First-principles data

As measured, Ag (Fm-3m) has a band gap of 0 eV (a metal, no gap). HSE06 gives body-centered cubic metallic silver a computed band gap of 0.00 eV.